DFT (LDA) predicts that aluminium niobate (AlNbO₄) in F4̄3m has an enthalpy of formation of -3.05 eV per atom.

DFT-r2SCAN predicts that TiAl₂ in Cmmm has a unit-cell parameter a of 3.914 Å, a b of 12.08 Å, a unit-cell parameter c of 3.990 Å, a crystal density of 3.587 g cm⁻³, a ⟨d_NN⟩ of 2.720 Å and a minimum first-shell distance around Al of 2.708 Å. In experiments on TiAl2 (Cmmm), a = 3.959, b = 12.094, c = 4.032 Å (diffraction, on the paper's own axes). In experiments on TiAl2 (I41/amd), the density is 3.512 g/cm³ (X-ray density).